Computed values

With PET-MAD-S 1.6 (machine-learned potential), we obtain for BaZnGa2Al [I-4m2] (+2% uniaxial strain along [001], other dimensions held) (remark: without LO-TO splitting) a highest optical phonon frequency at Γ of 248 1/cm.

With HSE06+D3, we obtain for BiSBr [P21/m] (+1.6% biaxial strain in the (100) plane) (remark: without LO-TO splitting) a highest optical phonon frequency at Γ of 287 1/cm. In experiments on BiSBr (Pnma), the highest zone-centre phonon is 287 cm⁻¹ (at room temperature, by Raman spectroscopy, on crystals).

With r²SCAN, we obtain for TiSnS4 [P2221, #17] (remark: without LO-TO splitting) a highest optical phonon frequency at Γ of 435 1/cm.

With r²SCAN, we obtain for LiCo2GaO4 [I-42m, #121] (remark: not the ground state; without LO-TO splitting) a highest optical phonon frequency at Γ of 641 1/cm.

With GGA-PBEsol, we obtain for strontium dioxide [Immm, #71] (P = 2.5 GPa) (remark: without LO-TO splitting) a highest optical phonon frequency at Γ of 904 1/cm. In experiments on SrO2 (I4/mmm) at ambient pressure, the highest zone-centre phonon is 865 cm⁻¹ (powder, Raman).

Calculations on ScIr2In [Fm-3m] with GGA-PBEsol (remark: without LO-TO splitting) yield a highest optical phonon frequency at Γ of 255 1/cm.

Calculations on Nb4VCrC2N4 [Cm, #8] (ε_biax = -1.5% in the (100) plane) with GGA-PBEsol (remark: without LO-TO splitting) yield a highest optical phonon frequency at Γ of 734 1/cm.

With PET-OMat-S (machine-learned potential), we obtain for V3W [Fm-3m, #225] (remark: without LO-TO splitting) a highest optical phonon frequency at Γ of 277 1/cm.

With SevenNet-l3i5 (machine-learned potential), we obtain for MgYNi2P2 [P-3m1, #164] (remark: without LO-TO splitting) a highest optical phonon frequency at Γ of 354 1/cm.

With r²SCAN, we obtain for Sc2AlN3 [C2/m] (on the lattice of Sc2GaN3) (remark: without LO-TO splitting) a highest optical phonon frequency at Γ of 735 1/cm.

Calculations on CsCoS2 [Immm, #71] (uniaxially strained by -3.6% along [001]) with r²SCAN (remark: without LO-TO splitting) yield a highest optical phonon frequency at Γ of 395 1/cm.

Calculations on YIrNiP2 [I-4m2, #119] with HSE06 (remark: without LO-TO splitting) yield a highest optical phonon frequency at Γ of 414 1/cm.

Calculations on BaCu2GeS4 [P3121, #152] (P = 2 GPa) with r²SCAN (remark: without LO-TO splitting) yield a highest optical phonon frequency at Γ of 402 1/cm.

With GGA-PBEsol, we obtain for HgTl2PbCl4 [C2/m] (remark: without LO-TO splitting) a highest optical phonon frequency at Γ of 196 1/cm.

With GGA-PBEsol, we obtain for Hf2SiGe [Amm2, #38] (remark: without LO-TO splitting) a highest optical phonon frequency at Γ of 354 1/cm.

With GFN1-xTB (tight binding), we obtain for GaAl3As3Sb [Cm, #8] (remark: without LO-TO splitting) a highest optical phonon frequency at Γ of 360 1/cm.